At the r2SCAN+D3 level, ErSi (space group Cmcm) shows a formation energy of -0.92 eV atom⁻¹.
According to HSE06 hybrid DFT, LaSbS$_{2}$Br$_{2}$ (space group #14) has a formation energy of -1.47 eV atom⁻¹.
At the vdW-DF2 level, Ba$_{2}$B$_{6}$O$_{9}$(OH)$_{4}$ (space group #4) shows a formation energy of -2.42 eV atom⁻¹.
According to HSE06 hybrid DFT, B20 OsSi has a formation energy of -0.52 eV atom⁻¹. When OsSi (P213) is measured, the formation enthalpy is -65.2 kJ/mol, or -0.338 eV/atom (298 K).
At the r2SCANh level, CrB-type NbB (space group #63) shows a formation energy of -0.91 eV atom⁻¹.
At the HSEsol level, orthoferrite SmFeO3 (space group Pnma) shows a formation energy of -2.80 eV atom⁻¹. When it is measured, the formation enthalpy is -1367 kJ/mol (compiled experimental thermochemistry).
At the DFT (PBE) level, Ruddlesden–Popper Sr3Ti2O7 (space group I4/mmm) shows a formation energy of -3.09 eV atom⁻¹.
At the HSEsol level, CsInTe2 (space group C2/c) shows a formation energy of -0.87 eV atom⁻¹.
At the vdW-DF3-opt2 level, Cs2KMnF6 (space group Fm-3m) shows a formation energy of -2.88 eV atom⁻¹.
At the BEEF-vdW, with its ensemble's spread level, rutile SnO2 (space group P42/mnm) shows a formation energy of -1.63 eV atom⁻¹. In experiments on it, the formation enthalpy is -577.63 kJ/mol (tetragonal, 298 K).
According to r2SCAN+D4, Rb$_{2}$CuVS$_{4}$ (space group #70) has a formation energy of -1.20 eV atom⁻¹.
According to rev-vdW-DF2, Ti$_{2}$Ag (space group #139) has a formation energy of -0.07 eV atom⁻¹. As measured, Ti2Ag (I4/mmm) has a formation enthalpy of -6.901 kJ/mol (powder, direct synthesis calorimetry).